[PBE+D4] TeSe (P4/mmm), (001) surface plane, slab thickness = 9.4 Å: vacuum work function = 4.1 eV
[GGA-PBE] MnP-type MoAs (Pnma), (100) surface plane, slab thickness = 9.1 Å: vacuum work function = 4.7 eV
[GGA-PBE] TaW2 (Fmmm), (001) surface, 20.2 Å film: vacuum work function = 4.9 eV
[rSCAN] Au (Fm-3m), (111) surface, 7.0 Å film: vacuum work function = 5.3 eV [experiment: work function 5.31 eV ((111) face)]